| Crystal | Symmetry | System | observed | Functional | Remark | Result |
|---|---|---|---|---|---|---|
| ordered In0.75Ga0.25Se | Pmm2, no. 25 | - | - | r2SCAN+D3(BJ) | - | calculated largest energy gap near the Fermi level 0.949 eV; calculated electronic gap between occupied and empty levels 0.949 eV |
| zircon-type yttrium orthovanadate | - | - | band gap = 3.8 eV (zircon, single crystal, optical absorption and reflectance) | DD-PBE0 | - | calculated largest energy gap near the Fermi level 5.239 eV; calculated electronic gap between occupied and empty levels 5.239 eV |
| InAsS3 | - | V_S^0 center (next to 1 As and 2 In) in a sheet, supercell of 20 atoms | - | HSE06 hybrid DFT | - | calculated largest energy gap near the Fermi level 1.440 eV; calculated electronic gap between occupied and empty levels 1.440 eV |
| Ag2SnSe3 | Cm, no. 8 | Pb_Sn center, 1 in every 6 substituted | undoped Ag2SnSe3 (phase not stated): band gap = 0.81 eV (293 K, photoelectric gap, photoconductivity) | HISS | - | calculated largest energy gap near the Fermi level 1.002 eV; calculated electronic gap between occupied and empty levels 1.002 eV |
| AgH4WNS4 | I-4, no. 82 | P_N center, 1 in every 4 substituted | - | N12 | - | calculated largest energy gap near the Fermi level 1.741 eV; calculated electronic gap between occupied and empty levels 1.741 eV |
| arsenic selenide | C2/m, no. 12 | Rh_As center (6-fold site), 1 in every 12 substituted | undoped As2Se3 (amorphous): optical gap = 1.76 eV (300 K, liquid quenched) | HSE06+D3(BJ) | - | calculated largest energy gap near the Fermi level 1.190 eV; calculated electronic gap between occupied and empty levels 1.190 eV |
| ordered Cd0.25Zn0.75S0.75Se0.25 | P3m1, no. 156 | V_Cd^0 center, supercell of 32 atoms | - | N12-SX | doubtful: the moment doesn't fit the electron count, so bands are partly filled on this k-mesh | calculated largest energy gap near the Fermi level 2.338 eV; calculated electronic gap between occupied and empty levels 0.000 eV; net spin magnetization integrated over the cell 0.994 μ_B; highest spin magnetic moment among all atomic sites 0.256 μ_B |
| indium phosphate | I4_1/amd, no. 141 | Pb_In center, 1 in every 8 substituted | undoped InPO4 (orthorhombic, Cmcm): band gap = 4.5 eV | HSE06 hybrid DFT | - | calculated largest energy gap near the Fermi level 2.228 eV; calculated electronic gap between occupied and empty levels 1.067 eV; net spin magnetization integrated over the cell 1 μ_B; highest spin magnetic moment among all atomic sites 0.321 μ_B |
| Ag3VTe4 | P-43m, no. 215 | Na_Ag center, 1 in every 12 substituted | - | HSE06 hybrid DFT | - | calculated largest energy gap near the Fermi level 1.305 eV; calculated electronic gap between occupied and empty levels 1.305 eV |
| Pb5SnS6 | C2/m, no. 12 | - | - | DD-RSH-CAM | - | calculated largest energy gap near the Fermi level 0.453 eV; calculated electronic gap between occupied and empty levels 0.453 eV |
| Al5As4Sb | Cm | - | - | r2SCAN meta-GGA | - | calculated largest energy gap near the Fermi level 1.234 eV; calculated electronic gap between occupied and empty levels 1.234 eV |
| BeZn3S4 | P-43m, no. 215 | Cd_Zn center, 1 in every 12 substituted | - | GW (G₀W₀@HSE06) | - | calculated largest energy gap near the Fermi level 4.273 eV; calculated electronic gap between occupied and empty levels 4.273 eV |
| MgCdSn2As4 | I-4 | Zn substituting for Cd, 1 in 8 | - | Hartree-Fock | - | calculated largest energy gap near the Fermi level 6.254 eV; calculated electronic gap between occupied and empty levels 6.254 eV |
| β′-MoO3 | P21/c | - | MoO3 (α): band gap = 3.0 eV (approximate, reported values vary from 2.7 to 3.2 eV) | WC | - | calculated largest energy gap near the Fermi level 1.530 eV; calculated electronic gap between occupied and empty levels 1.530 eV |
| K3InP2 | Ibam, no. 72 | Ga_In center, with 8.33% gallium | - | r2SCAN meta-GGA | - | calculated largest energy gap near the Fermi level 1.215 eV; calculated electronic gap between occupied and empty levels 1.215 eV |
| La2OSeF2 | R-3m, no. 166 | As_Se center, 1 in every 6 substituted | - | HSE06 hybrid DFT | - | calculated largest energy gap near the Fermi level 1.777 eV; calculated electronic gap between occupied and empty levels 0.776 eV; net spin magnetization integrated over the cell 1 μ_B; highest spin magnetic moment among all atomic sites 0.626 μ_B |